Task: estimate the PBE result for Co2Pd3Ni3Ge8 in Pm.
Answer: minimum distance from Co to its nearest neighbors 2.387 Å and maximum distance from Co to its first-shell neighbors 2.953 Å

Q: What does r2SCAN+D3(BJ) give for lead in Im-3m, no. 229?
A: The mean atomic volume is 30.2 Å^3/atom.
In the lab, Pb (Fm-3m) shows a volume of 30.32 Å³/atom (diffraction).

Task: estimate the r2SCAN result for HfTa2NbO8 in Imm2, no. 44 ((100) biaxial strain, ε = +1.6%).
Answer: average DOS within approximately ±0.4 eV of the Fermi level 0.289 states/eV per atom, strain energy 9.576 meV/atom and mean biaxial stress (tension positive) 8.016 GPa

Task: estimate the PBEsol result for GaAl3P3As in R3m, no. 160.
Answer: calculated energy gap 1.28 eV

Q: What does PBE give for cubic K2Sn2O3 ((111) biaxial strain, ε = +1.6%)?
A: The calculated E_g^dir is 1.251 eV.

Q: What does SevenNet-l3i5 (machine-learned potential) give for SnS in Pnma (+2% uniaxial strain along [001]) (remark: without LO-TO splitting)?
A: The top zone-centre optical mode is 264 cm^-1.

Task: estimate the PBE result for a sheet of CdI2.
Answer: avg. NN distance r_NN 3.037 Å, height difference Δz between the highest and lowest atoms 3.442 Å, length of lattice vector a 4.333 Å and mean distance between the cadmium site and the 6 closest atoms 3.037 Å

Q: What does LDA give for TiCrAlC in P6_3mc, no. 186?
A: The average DOS within approximately ±0.2 eV of the Fermi level is 0.575 states/eV per atom.

Q: What does MACE-MPA-0 (machine-learned potential) give for CuAu-ordered InGaSb2 in P-4m2, no. 115 (+2.4% axial strain in the [100] direction) (remark: without LO-TO splitting)?
A: The top zone-centre optical mode is 191 cm^-1.

Q: What does LDA+SOC give for molybdenum monocarbide in F-43m, no. 216 (remark: without LO-TO splitting)?
A: The top zone-centre optical mode is 598 cm^-1.

Task: estimate the r2SCAN result for Rb6ClBr5 in C2/m.
Answer: formation enthalpy -2.08 eV/atom

Task: estimate the PBEsol result for Cr3Re in P4/mmm, no. 123.
Answer: lowest zone-center optical phonon frequency (negative if imaginary) 112.5 cm^-1

Task: estimate the PBEsol result for Cs4BaBr6 in R-3c, no. 167 (+1.2% axial strain in the [11-20] direction).
Answer: mean atomic volume 41.3 Å^3/atom

Task: estimate the r2SCAN result for lanthanum hexaboride in Pm-3m, no. 221 (strained +4.5% in shear between [110] and [001]).
Answer: lowest zone-center optical phonon frequency (negative if imaginary) 169.6 cm^-1

Q: What does PBEsol give for rutile niobium dioxide?
A: The formation enthalpy is -2.62 eV/atom.
Experiment gives it a formation enthalpy of -797 kJ/mol (rutile type).

Q: What does r2SCAN give for MgZnO2 in R-3m, no. 166 (remark: doubtful: it includes the strain energy of another functional's geometry)?
A: The formation enthalpy is -2.30 eV/atom.

Q: What does GW (G0W0@PBE) give for ZnF2 in Fm-3m?
A: The calculated E_g^dir is 6.910 eV.
In experiments on ZnF2 (P42/mnm), the band gap is 7.0 eV.

Task: estimate the PBEsol result for InGa2Sb3 in I-4m2, no. 119 (remark: without LO-TO splitting).
Answer: top zone-centre optical mode 208 cm^-1

Q: What does PBEsol give for Ag3Sb in Pmmn, no. 59 ((010) biaxial strain, ε = +1%)?
A: The maximum distance from Sb to its first-shell neighbors is 3.071 Å and the (010) out-of-plane strain is -1.073 %.

Task: estimate the PBEsol result for AlCu in R-3m, no. 166.
Answer: average DOS within approximately ±0.2 eV of the Fermi level 0.308 states/eV per atom and Fermi-surface average of v_F 9.604 10⁵ m/s

Q: What does SevenNet-l3i5 (machine-learned potential) give for Zn3Bi2 in Pn-3m (remark: without LO-TO splitting)?
A: The top zone-centre optical mode is 103 cm^-1.

Q: What does PET-OMAD-S (machine-learned potential) give for Au3Cu in Pm-3m (-1% uniaxial strain along [001])?
A: The mean atomic volume is 15.6 Å^3/atom.
In experiments on unstrained Au3Cu (Pm-3m), the volume is 17.07 Å³/atom (diffraction).

Q: What does PET-OMat-S (machine-learned potential) give for V2SiGe3 in Amm2, no. 38?
A: The G_VRH is 96.33 GPa and the VRH Young's modulus is 235.5 GPa.

Task: estimate the PBE result for sodium bismuth sulfide in R-3m, no. 166.
Answer: mean atomic volume 24.4 Å^3/atom